DFT results

orthorhombic Ru2CoAgAl6 (Amm2), at 20 GPa by MS1 => DOS within ~0.2 eV of EF 0.326 states/eV per atom
rhombohedral Mn2PdNiSb2 (R3m), +1% biaxial strain in the (0001) plane by DFT (r2SCAN) => DOS within ~0.2 eV of EF 0.301 states/eV per atom, spin polarization ratio near the Fermi energy 42.53 %, maximum local spin moment 4.055 μ_B
cubic Mn3Ga (Fm-3m), at 1.5 GPa by DFT (LDA) => DOS within ~0.2 eV of EF 1.172 states/eV per atom, Fermi-surface average of vF 1.673 10⁵ m/s, spin polarization ratio near the Fermi energy 80.35 %, maximum local spin moment 1.926 μ_B [experiment: Mn3Ga (I4/mmm) at ambient pressure: ordered moment 2 μB (powder, for Mn, neutron diffraction)]
orthorhombic Ti5In (Cmmm), +1.5% uniaxial strain along [010] by mBEEF => DOS within ~0.2 eV of EF 1.308 states/eV per atom
tetragonal TaAg (P4/nmm), on the lattice of TaPd by hybrid DFT (HSE06) => DOS within ~0.2 eV of EF 0.689 states/eV per atom, Fermi-surface average of vF 4.819 10⁵ m/s
tetragonal CeRuAsO (P4/nmm) by DFT (PBEsol) => DOS within ~0.2 eV of EF 1.236 states/eV per atom, spin polarization ratio near the Fermi energy 65.17 %, shear modulus (VRH average) 66.38 GPa, polycrystalline Young's modulus (Hill) 168.2 GPa, elastic stiffness coefficient c11 236.2 GPa, elastic stiffness coefficient c12 93.21 GPa
tetragonal Ir2AgZn5 (I4/mmm) by vdW-DF-C09 => DOS within ~0.2 eV of EF 0.376 states/eV per atom
LuNiGa5 (P4/mmm), +1.5% biaxial strain in the (001) plane by MS-B86bl => DOS within ~0.2 eV of EF 0.358 states/eV per atom
hexagonal ditungsten trinitride (P63/mmc), at 6 GPa by rVV10 => DOS within ~0.2 eV of EF 0.393 states/eV per atom
HfMnCrO6 (P312), on the lattice of TiMnCrO6 by DFT (r2SCAN) => DOS within ~0.2 eV of EF 0.381 states/eV per atom, spin polarization ratio near the Fermi energy 100 %, maximum local spin moment 2.752 μ_B
BaSrNb2O6 (Fm-3m) by DFT (PBEsol) => DOS within ~0.2 eV of EF 0.236 states/eV per atom
trigonal ZnHg2SSe2 (P3m1), at 1.5 GPa by hybrid DFT (HSE06) => DOS within ~0.2 eV of EF 0.293 states/eV per atom
Y4LuP5 (I4/m), +1% biaxial strain in the (001) plane by WC => DOS within ~0.2 eV of EF 0.111 states/eV per atom
rock salt yttrium monoselenide (Fm-3m), +0.8% uniaxial strain along [001] by LAK => DOS within ~0.2 eV of EF 0.517 states/eV per atom, Fermi-surface average of vF 8.186 10⁵ m/s, strain energy per atom 0.727 meV/atom, uniaxial stress (tension positive) 1.365 GPa
tetragonal CrMoO6 (P4/mmm), at 7.5 GPa by DFT (PBEsol) => DOS within ~0.2 eV of EF 0.464 states/eV per atom
rhombohedral Pt3Se4 (R-3m), at 1 GPa by BLYP => DOS within ~0.2 eV of EF 0.342 states/eV per atom
tetragonal Co4MgIn3 (P4/mmm) by OFR2 => DOS within ~0.2 eV of EF 0.533 states/eV per atom
cubic calcium manganate (Pm-3m) by PBEsol+SOC (remark: not the ground state) => DOS within ~0.2 eV of EF 0.450 states/eV per atom, maximum local spin moment 2.566 μ_B, maximum absolute site-resolved orbital moment m_orb 0.032 μ_B [experiment: CaMnO3 (perovskite, Pnma): ordered moment 2.7 μB (for Mn, 97% of Mn as Mn4+)]
orthorhombic WCrNi (Imma), +1% biaxial strain in the (010) plane by DFT (PBEsol) => DOS within ~0.2 eV of EF 1.139 states/eV per atom, strain energy per atom 3.279 meV/atom, ⟨σ∥⟩ (tension positive) 4.301 GPa
rhombohedral AsSb2S4 (R-3m) by optB86b-vdW => DOS within ~0.2 eV of EF 0.350 states/eV per atom
monoclinic Ba2CaTaO6 (C2/m), +0.5% biaxial strain in the (001) plane by BLYP => DOS within ~0.2 eV of EF 0.940 states/eV per atom
tetragonal Ca2Ir4CdSi3 (P-4m2) by DFT (r2SCAN) => DOS within ~0.2 eV of EF 0.304 states/eV per atom, shear modulus (VRH average) 48.89 GPa, polycrystalline Young's modulus (Hill) 132.8 GPa, elastic stiffness coefficient c11 220.7 GPa, elastic stiffness coefficient c12 115.2 GPa, elastic stiffness coefficient c13 124.4 GPa
orthorhombic NiCu2Al4 (Cmmm), on the lattice of IrCu2Al4 by DFT (r2SCAN) => DOS within ~0.2 eV of EF 0.192 states/eV per atom, shear modulus (VRH average) 72.53 GPa, polycrystalline Young's modulus (Hill) 177.6 GPa, Poisson's ratio (Hill) 0.224, longitudinal wave velocity of the polycrystalline aggregate 6.478 km/s, isotropic aggregate VS 3.862 km/s
tetragonal Mg5PdIn2 (I4/mmm), -1% biaxial strain in the (001) plane by DFT (PBEsol) (remark: doubtful) => DOS within ~0.2 eV of EF 0.330 states/eV per atom
D03 triiron silicide, +2.4% uniaxial strain along [001], other dimensions held by LDA (VWN) => DOS within ~0.2 eV of EF 1.030 states/eV per atom, Fermi-surface average of vF 1.897 10⁵ m/s, spin polarization ratio near the Fermi energy 18.86 %, maximum local spin moment 2.441 μ_B [experiment: unstrained Fe3Si (Fm-3m): ordered moment 1.2 μB (for Fe)]
trigonal VZrPtS6 (P3m1) by DFT (LDA) => DOS within ~0.2 eV of EF 0.310 states/eV per atom, spin polarization ratio near the Fermi energy 66.51 %, maximum local spin moment 1.083 μ_B
CrAsSiO (Pmma) by SOGGA11 => DOS within ~0.2 eV of EF 0.470 states/eV per atom, spin polarization ratio near the Fermi energy 14.86 %, maximum local spin moment 2.446 μ_B
tetragonal RaCr2Bi2 (I4/mmm) by DFT (r2SCAN) => DOS within ~0.2 eV of EF 0.488 states/eV per atom, maximum local spin moment 3.983 μ_B
trigonal niobium subcarbide (P-3m1) by WC => DOS within ~0.2 eV of EF 0.473 states/eV per atom
tetragonal La4GaSnGe4 (P4/m) by DFT (PBEsol) (remark: doubtful) => DOS within ~0.2 eV of EF 0.464 states/eV per atom
trigonal Rh3NiGa2 (P-3m1), -2% uniaxial strain along [1-100] by BEEF-vdW => DOS within ~0.2 eV of EF 0.800 states/eV per atom, spin polarization ratio near the Fermi energy -44.74 %, maximum local spin moment 0.690 μ_B
trigonal SnPt2S2Se4 (P3m1) by DFT (LDA) => DOS within ~0.2 eV of EF 0.116 states/eV per atom